Calculated properties

Within r2SCAN, Na3RuH7 (Imm2) is found to have a net magnetic moment of 0.00 μB/atom.
hexagonal NiMnS2 (#186) was studied in HSE06, where its calculated band gap equals 1.81 eV.
Cu2CoSnSe4 (I-42m) was studied in PBE, where its net magnetic moment equals 0.00 μB/atom.
Within HSE06, rock-salt AgF is found to have a calculated band gap of 1.36 eV. As measured, it has a band gap of 2.8 eV (rocksalt, indirect).
rhombohedral Mn5Rh7Sb2 (#166) was studied in r2SCAN+rVV10, where its largest atomic moment equals 4.01 μB, its magnetisation equals 1.36 T, its size of the spin polarisation at Fermi level equals 98 % and its lead of parallel spins over the best other order equals 14.4 meV per magnetic atom.
Within PBE, hexagonal SmRh5 (#191) (remark: 4f moments left out) is found to have a net magnetic moment of 0.00 μB/atom.
Within r2SCAN, orthorhombic Ge3SiO8 (#65) is found to have a net magnetic moment of 0.00 μB/atom.
Al(OH)3 (P212121) was studied in r2SCAN, where its calculated least direct gap equals 6.74 eV.
Within r2SCAN, moganite (SiO2) is found to have a volume of 12.7 Å³/atom. In experiments on it, the volume is 12.67 Å³/atom (298 K, diffraction).
CuHgSCl (Pmma) was studied in HSE06, where its calculated least direct gap equals 2.16 eV.
Within r2SCAN+rVV10 (on a learned potential's structures, which DFT didn't relax again where its forces were small, with any size correction from that potential's own relaxations), trigonal LiGaI3 (#162) (ion: Li, by: vacancy, directions: 1) is found to have a migration barrier for Li by vacancies of 0.27 eV.
monoclinic Cs2TlBiSb2 (#8) was studied in r2SCAN+rVV10, where its formation energy equals -0.43 eV/atom.